| Formula | Symmetry | System | lab value | Method | Remark | Result |
|---|---|---|---|---|---|---|
| film of NaYS$_2$(0001) (R$\bar{3}$m) on CaMg$_2$Bi$_2$(0001) (P$\bar{3}$m1) | - | - | - | r2SCAN+rVV10 with HSE06 band edges | this method missed its lab check | conduction band lineup (NaYS$_2$ measured from CaMg$_2$Bi$_2$) -0.13 eV |
| La$_2$PdPt$_4$Zn$_3$ | P$\bar{4}$m2 | - | - | DFT-r2SCAN | - | Pd quadrupolar coupling magnitude 7.24 MHz; max. NQR freq. (Pd) 2.17 MHz |
| HfPt$_2$ScSr | I$\bar{4}$m2 | - | - | DFT-r2SCAN | - | main component V$_{zz}$ of the EFG tensor at Pt -22.6 ×10²¹ V/m²; Pt-site field-gradient asymmetry parameter 0.24 |
| C$_{12}$H$_{10}$Br$_4$Hg$_2$N$_4$ | P$\bar{1}$ | holes in the valence band | - | HSE06 with spin–orbit coupling | - | thermopower S with 1e+18 carriers/cm³ at 900 K 784 μV/K; thermopower S with 1e+19 carriers/cm³ at 900 K 585 μV/K; thermopower S with 1e+20 carriers/cm³ at 900 K 387 μV/K; thermopower S with 1e+21 carriers/cm³ at 900 K 190 μV/K |
| SiC$_2$N$_4$(100) (Pn$\bar{3}$m) on top of SrS(100) (Fm$\bar{3}$m) | - | - | - | r2SCAN+rVV10 | - | W$_{sep}$ 0.35 J m-2 |
| As$_{12}$Os$_4$Th | Im$\bar{3}$ | - | - | DFT-r2SCAN | - | main component V$_{zz}$ of the EFG tensor at Os 11.0 ×10²¹ V/m²; Os-site field-gradient asymmetry parameter 0.00; Os quadrupolar coupling magnitude 229 MHz; max. NQR freq. (Os) 115 MHz |
| niobium iron antimonide (NbFeSb) | F$\bar{4}$3m | - | band gap 0.51 eV (at an unstated temperature, from high-temperature transport measurements) | GW (G0W0 from r2SCAN) | - | theoretical direct band gap 1.22 eV; theoretical E$_g$^SOC 0.72 eV; theoretical smallest direct gap including spin–orbit coupling (SOC) 1.22 eV |
| film of Rb$_2$S(110) (Fm$\bar{3}$m) on BiOF(001) (P4/nmm) | - | - | - | r2SCAN+rVV10 with HSE06 band edges | this method missed its lab check | conduction band lineup (Rb$_2$S measured from BiOF) 0.57 eV |
| Ca8Pt2Au | Cm | 197Au Mössbauer spectrum | - | DFT-r2SCAN | - | ΔE$_Q$(Au) 1.11 mm/s; main component V$_{zz}$ of the EFG tensor at Au 9.15 ×10²¹ V/m²; Au-site field-gradient asymmetry parameter 0.98 |
| Cu$_2$S$_2$SeZr | C2/m | holes in the valence band | - | HSE06 with spin–orbit coupling | - | max. power factor/τ (Seebeck magnitude ≥ 100 μV/K, T = 600 K) 25 ×10¹⁰ W/(m K² s) |
| a-Sb$_{13}$Ge$_9$S$_{55.4}$Te$_{22.6}$ | - | - | - | DFT-HSE06 | a learned potential made the glass | theoretical band gap excluding tail states 2.117 eV |
| LuTe$_2$Tl | R$\bar{3}$m | Pb$_{\mathrm{Tl}}$ | - | DFT-HSE06 | further charges may be stable | (+/0) donor level above the valence band 0.74 eV; (+/0) donor level below the conduction band 0.22 eV |
| Cl$_{15}$NiZr$_6$ | Im$\bar{3}$m | - | - | DFT-HSE06 | - | theoretical VBM–CBM gap 0.26 eV |
| Mn2Fe7 | P-3m1 | - | - | DFT-r2SCAN | - | elastic modulus c$_{13}$ 58.4 GPa; elastic modulus c$_{44}$ 55.3 GPa |
| As$_5$Fe$_{12}$ | R32 | - | - | DFT-r2SCAN | - | lowest-energy plasmon 19.93 eV |
| disilicon dinitride oxide (Si$_2$N$_2$O) | Cmc2$_1$ | O$_{\mathrm{N}}$-C$_{\mathrm{N}}$ pair | - | PBE0 | - | E$_{bind}$ (C$_{\mathrm{N}}^{×}$ + O$_{\mathrm{N}}^{•}$ → (C$_{\mathrm{N}}$–O$_{\mathrm{N}}$)$^{•}$, > 0 is attractive) 0.11 eV; E$_{bind}$ (C$_{\mathrm{N}}$′ + O$_{\mathrm{N}}$′ → (C$_{\mathrm{N}}$–O$_{\mathrm{N}}$)′′, > 0 is attractive) -0.34 eV |
| GeIn$_2$S$_4$ | Pnma | - | - | HSE06 with spin–orbit coupling | - | undoped thermopower S at 600 K with relaxation time inversely proportional to the DOS -1065 μV/K |
| MgMnO$_7$P$_2$ | P$\bar{1}$ | - | - | r2SCAN+U | - | d ln M/d ln V -0.02 |
| a-Sb$_{21}$Se$_{60}$Te$_{19}$ | - | - | - | DFT-r2SCAN | - | static dielectric constant 19.659 |
| ILaO$_9$V$_2$ | Pbcm | Ni$_{\mathrm{V}}$, site 4c at 0.47 0.25 0 | - | DFT-HSE06 | - | (2+/+) double donor level above the valence band 0.28 eV; (2+/+) double donor level below the conduction band 3.67 eV; (+/0) donor level above the valence band 1.80 eV; (+/0) donor level below the conduction band 2.16 eV |
| Sr4HgF10 | I4/m | - | - | DFT-r2SCAN | - | main component V$_{zz}$ of the EFG tensor at Hg 0.121 ×10²¹ V/m²; Hg-site field-gradient asymmetry parameter 0.00 |
| Ag$_2$HgSe$_2$SiTe$_2$ | C2 | - | - | r2SCAN+rVV10 | - | Se a-axis RMS displacement at 298 K 0.140 Å; RMS atomic displacement (Se, b axis, 298 K) 0.142 Å; rms displacement of Se along c at 298 K 0.138 Å |
| YMg3Co8 | R3m | - | - | r2SCAN with spin–orbit coupling | - | magnetocrystalline anisotropy energy per unit volume 0.28 MJ/m³; magnetocrystalline energy 0.037 meV per magnetic atom; μ₀H_a 0.83 T |
| β-gallium oxide | - | v$_{\mathrm{O}}$-Hf$_{\mathrm{Ga}}$ pair | - | DFT-r2SCAN | - | E$_{bind}$ (Hf$_{\mathrm{Ga}}^{•}$ + v$_{\mathrm{O}}^{×}$ → (Hf$_{\mathrm{Ga}}$–v$_{\mathrm{O}}$)$^{•}$, > 0 is attractive) -0.55 eV |